Ti<sub>2</sub>CO [R-3m], (10-10)-oriented surface, thickness t = 5.2 Å / PBE / computed bandgap energy 0.00 eV
B2 KCl [Pm-3m], (110)-oriented surface, thickness t = 13.2 Å / r²SCAN / computed bandgap energy 5.11 eV [experiment: bulk KCl (Fm-3m): band gap 8.7 eV (single crystal, direct)]
GaAl<sub>2</sub>PAs<sub>2</sub> [Imm2], (010)-oriented surface, thickness t = 6.0 Å / HSE06@PBE / computed bandgap energy 1.12 eV
CoAgSn<sub>2</sub> [Pmn2<sub>1</sub>], (010)-oriented surface, thickness t = 13.8 Å / PBE / computed bandgap energy 0.00 eV
RbAlHf<sub>2</sub>O<sub>6</sub> [P4/mmm] / revPBE / computed bandgap energy 2.58 eV
OsSb2, (100) film, about 9 Å thick, with As for the outermost Sb / r²SCAN / computed bandgap energy 0.00 eV
W<sub>2</sub>MoS<sub>4</sub>Se<sub>2</sub> [Cm], two-dimensional (2D) nanosheet, layer count 2 / HSE06@PBE / computed bandgap energy 1.66 eV
CoAl [R-3m], (11-20)-oriented surface, thickness t = 9.4 Å / LDA / computed bandgap energy 0.00 eV [experiment: bulk CoAl (Pm-3m): band gap 0 eV (metallic, no gap)]
ordered MgS<sub>0.25</sub>Se<sub>0.25</sub>Te<sub>0.5</sub> [Pm] / PBE0@PBE / computed bandgap energy 3.69 eV
AgCuS [Cmcm], (100) surface, 3.9 Å film / PBEsol / computed bandgap energy 2.35 eV [experiment: bulk AgCuS (room-temperature orthorhombic (beta), Cmc21): band gap 1.25 eV (powder, 300 K, diffuse reflectance)]
TaVO<sub>5</sub> [Pmn2<sub>1</sub>], (100)-oriented surface, thickness t = 7.5 Å / PBE / computed bandgap energy 2.01 eV
CuBiOTe [P4/nmm], (100) surface, 4.0 Å film / r²SCAN (remark: doubtful: so small a gap may close between the k-points) / computed bandgap energy 0.05 eV [experiment: bulk CuBiOTe (P4/nmm): band gap 0.4 eV (optical measurement)]